Calculated properties

Task: estimate the DFT-r2SCAN result for Li4Cr2H13 (P1).
Answer: average volume per atom 8.4 Å³ per atom

Task: estimate the r²SCAN+rVV10 result for CuCl (Fm-3m).
Answer: average volume per atom 16.1 Å³ per atom
Experiment gives CuCl (P63mc) a volume of 21.25 Å³/atom (diffraction).

Task: estimate the DFT-PBE result for HfPbO3 (#33).
Answer: average volume per atom 14.4 Å³ per atom
As measured, HfPbO3 (Pbam) has a volume of 14.10 Å³/atom (100 K, diffraction).

Q: What does r²SCAN+rVV10 give for MnNi2S2 (#164)?
A: The average volume per atom is 13.8 Å³ per atom.